Computed values

SiGeO4 (P21) / PET-OMat-S (machine-learned potential) / atomic volume 16 Å^3/atom
B1 LiCl / PET-OMat-S+D3(BJ) (machine-learned potential) / atomic volume 16 Å^3/atom [experiment: volume = 17.00 Å³/atom (diffraction)]
Hf3TaC4 (P4/mmm) / DFT (r2SCAN) / atomic volume 12 Å^3/atom
GaAl5As5P (Pm) / DFT (PBE) / atomic volume 23 Å^3/atom